Computed values

Task: estimate the OFR2 result for AgYbGe (P-62m).
Answer: net magnetization 0.0 μB/atom

Experimentally, Cd3As2 (I41/acd) has a volume of 25.36 Å³/atom (100 K, diffraction).
Q: What does OFR2 give for alpha-Cd3As2 (I4_1/acd)?
A: The volume per atom is 25 Å^3/atom.